DFT-r2SCAN gives BaPtCu (space group P-6m2) a cell volume per atom of 24.7 A^3/atom.

DFT-r2SCAN predicts that Mg2Cd3Se5 (space group I-4m2) has a cell volume per atom of 27.8 A^3/atom.

PET-OMat-S+D3(BJ) (machine-learned potential) predicts that zircon-type hafnium(IV) silicate (ε_biax = +3% in the (001) plane) has a cell volume per atom of 11.3 A^3/atom. As measured, unstrained HfSiO4 (I41/amd) has a volume of 10.73 Å³/atom (diffraction).

PET-OMAD-S (machine-learned potential) predicts that half-Heusler yttrium platinum antimonide (ε_[111] = -1.5%, uniaxial) has a cell volume per atom of 23.1 A^3/atom. Measurements on unstrained YPtSb (F-43m) find a volume of 23.05 Å³/atom (diffraction).

DFT-PBEsol gives Gd4O4SeS (space group C2/m) a cell volume per atom of 17.1 A^3/atom.

GAM gives TaZr2W2Mo (space group Amm2) a cell volume per atom of 18.1 A^3/atom.

DFT-PBEsol gives Pt4Cd (space group R-3m) a cell volume per atom of 15.6 A^3/atom.

PET-OMat-S+D3(BJ) (machine-learned potential) gives Sn2PtS4Se2 (space group C2/m) (ε_biax = +0.5% in the (100) plane) a cell volume per atom of 22.0 A^3/atom.

r²SCAN+SOC gives V2MoSi (space group Ama2) a cell volume per atom of 13.3 A^3/atom.

DFT-r2SCAN predicts that MoSi2-type Au2Al (ε_[110] = +1.6%, uniaxial) has a cell volume per atom of 16.5 A^3/atom.

PET-OMat-S (machine-learned potential) predicts that CaHgNi4 (space group F-43m) has a cell volume per atom of 14.6 A^3/atom.

optPBE-vdW predicts that LaPdGeP (space group P4/nmm) has a cell volume per atom of 21.9 A^3/atom.

DFT-PBEsol gives Sc3ZrCu2 (space group P4/mmm) (ε_biax = -1.2% in the (001) plane) a cell volume per atom of 18.3 A^3/atom.

DFT-PBEsol gives Al6As5Sb (space group P3m1) (+1.5% biaxial strain in the (0001) plane) a cell volume per atom of 24.5 A^3/atom.

MS1 gives V4NiGaC2 (space group P-6m2) a cell volume per atom of 11.2 A^3/atom.

MACE-MPA-0 (machine-learned potential) predicts that K3La3S3TeSe2 (space group Cm) has a cell volume per atom of 32.4 A^3/atom.